Simulation summary

Crystal  Symmetry  Case  observed  Method  Remark  Result
nickel(II) perrhenate (NiRe2O8)  P-3m1, trigonal  -  a = 5.672 Å (single crystal, 295 K, single-crystal X-ray diffraction)  r²SCAN+rVV10  -  unit-cell edge length a 5.643 Å; c-axis length 5.979 Å
Ba2BiTaO6  C2/m  Cs substituting for Ba, 1 in 6  -  PBEsol  -  unit-cell edge length a 10.44 Å; lattice parameter b 6.009 Å; c-axis length 6.041 Å; average distance from the impurity site to the 5 nearest atoms 3.057 Å; relative change in volume per atom -0.143 %
ordered Mg2Hf0.5Zr0.5Pb  P4/mmm, tetragonal  -  -  r2SCAN  -  unit-cell edge length a 4.401 Å; c-axis length 4.516 Å; crystallographic density Dx 7.418 g/cc; mean nearest-neighbour (NN) spacing 3.110 Å; average bond length from Hf to its 12 closest atoms 3.138 Å; average bond length from Zr to its 12 closest atoms 3.140 Å
ZnAs2F12  P-1  Br substituting for F (site 6 of 6), 1 in 36  -  rVV10  -  unit-cell edge length a 4.951 Å; lattice parameter b 5.302 Å; c-axis length 8.953 Å; average distance from the dopant site to its nearest neighbor 2.294 Å; relative change in volume per atom 7.489 %
WSi  P4/nmm  -  -  r2SCAN  -  unit-cell edge length a 3.167 Å; c-axis length 5.578 Å
Ce2GeCl2  P-3m1, trigonal  -  -  rev-vdW-DF2  -  unit-cell edge length a 4.215 Å; c-axis length 9.055 Å; crystallographic density Dx 5.052 g/cc; mean nearest-neighbour (NN) spacing 2.898 Å; average bond length from Cl to its 3 closest atoms 2.882 Å
GaY3S6  Cmc2_1, orthorhombic  Pb_Ga, 1/4 substitution  -  HSE06  -  unit-cell edge length a 10.67 Å; lattice parameter b 13.31 Å; c-axis length 6.530 Å; average distance from the impurity site to the 4 nearest atoms 2.616 Å; relative change in volume per atom 1.573 %
InRuMg2  P6_3/mmc, hexagonal  Pb_In, 1/8 substitution  -  r2SCAN  -  unit-cell edge length a 4.624 Å; c-axis length 8.389 Å; average distance from the impurity site to the 3 nearest atoms 2.671 Å; relative change in volume per atom 0.591 %
BiTi3  C2, monoclinic  -  -  r2SCAN  -  unit-cell edge length a 11.95 Å; lattice parameter b 10.55 Å; c-axis length 5.613 Å
ZnPd6W  P4/mmm, tetragonal  Fe_Pd (next to 8 Pd, 2 W and 2 Zn), 1/24 substitution  -  r2SCAN  -  unit-cell edge length a 3.888 Å; c-axis length 7.742 Å; average distance from the impurity site to the 12 nearest atoms 2.720 Å; relative change in volume per atom -0.407 %
Ni2Pt3Ba  P6/mmm, hexagonal  -  -  r2SCAN  -  unit-cell edge length a 5.483 Å; c-axis length 4.020 Å
GaCu3Sr4  Pmm2, orthorhombic  -  -  r2SCAN  -  unit-cell edge length a 4.466 Å; lattice parameter b 4.582 Å; c-axis length 11.31 Å
Ga8CuMg2  Cmmm, orthorhombic  Sn_Ga (site 2 of 3), 1/24 substitution  -  r2SCAN  -  unit-cell edge length a 5.914 Å; lattice parameter b 6.077 Å; c-axis length 10.81 Å; average distance from the impurity site to the 12 nearest atoms 3.038 Å; relative change in volume per atom 2.011 %
anti-CdI2-type Ti2O  P-3m1  -  a = 2.96 Å (anti-CdI2 type, 298 K)  PBEsol  -  unit-cell edge length a 2.954 Å; c-axis length 4.722 Å
Ti4LaCa3O12  Pm, monoclinic  Hf_Ti (site 2 of 2), 1/8 substitution  -  r2SCAN  -  unit-cell edge length a 5.445 Å; lattice parameter b 7.759 Å; c-axis length 5.524 Å; average distance from the impurity site to the 6 nearest atoms 2.056 Å; relative change in volume per atom 1.760 %
monoclinic lanthanum orthovanadate  -  Nb_V, 1/4 substitution  -  HSE06  -  unit-cell edge length a 6.794 Å; lattice parameter b 7.318 Å; c-axis length 8.295 Å; average distance from the impurity site to the 4 nearest atoms 1.841 Å; relative change in volume per atom 1.729 %
PtMn2Cr  P4/mmm, tetragonal  Cu_Mn, 12.5% Cu substitution  -  PBEsol  doubtful  unit-cell edge length a 3.797 Å; c-axis length 3.559 Å; average distance from the impurity site to the 12 nearest atoms 2.626 Å; relative change in volume per atom 3.999 %
SnGe4Si  Pm  Pb substituting for Sn (next to 3 Ge and 1 Si), 1 in 4  -  r2SCAN  -  unit-cell edge length a 7.117 Å; lattice parameter b 4.093 Å; c-axis length 10.05 Å; average distance from the impurity site to the 4 nearest atoms 2.643 Å; relative change in volume per atom 0.790 %
ZrSc8N6  R-3, rhombohedral  O_N, 5.56% O substitution  -  r2SCAN  -  unit-cell edge length a 5.574 Å; c-axis length 23.74 Å; average distance from the impurity site to the 6 nearest atoms 2.267 Å; relative change in volume per atom -0.190 %
LiLa2FeO6  R-3  Pt substituting for Fe, 1 in 4  -  r2SCAN  not the ground state  unit-cell edge length a 5.491 Å; c-axis length 13.16 Å; average distance from the impurity site to the 6 nearest atoms 1.964 Å; relative change in volume per atom 2.166 %
In2ZnPd2  -  (100)-cut slab, thickness t ≈ 10 Å (ordered-cell indices)  -  PBEsol  -  unit-cell edge length a 3.724 Å; lattice parameter b 6.884 Å; mean nearest-neighbour (NN) spacing 2.644 Å; vertical distance between the top and bottom atoms 9.137 Å
CuLi2As  P-3m1, trigonal  Cd_Li, 1/36 substitution  -  r2SCAN  -  unit-cell edge length a 4.165 Å; c-axis length 7.933 Å; average distance from the impurity site to the 11 nearest atoms 2.799 Å; relative change in volume per atom 0.639 %
ordered W0.25Mo0.75S0.25Te1.75  P1, triclinic  Sb_Te (site 7 of 7), 1/28 substitution  -  r²SCAN+rVV10  -  unit-cell edge length a 3.495 Å; lattice parameter b 6.034 Å; c-axis length 14.48 Å; average distance from the impurity site to the 3 nearest atoms 2.757 Å; relative change in volume per atom -0.436 %
Na2BSO4F3  P-1, triclinic  N_O (site 2 of 4), 4.17% N substitution  -  HSE06  -  unit-cell edge length a 6.684 Å; lattice parameter b 6.664 Å; c-axis length 6.704 Å; average distance from the dopant site to its nearest neighbor 1.538 Å; relative change in volume per atom 0.325 %